First-principles data

Calculations on Ruddlesden-Popper Ba₂ZrO₄ with rigid-ion Morse (force field) yield a volume of 17.0 Å³/atom. As measured, it has a volume of 17.16 Å³/atom (diffraction).

Calculations on Ga3Al3As2Sb4 [P3m1] with r²SCAN yield a volume of 27.2 Å³/atom.

With optPBE-vdW, we obtain for Ti₄ZrS₁₀ [P3̄m1] a volume of 20.7 Å³/atom.

Calculations on InSbSe₃ [Cmc2₁] with r2SCAN+D3(BJ) yield a volume of 26.7 Å³/atom.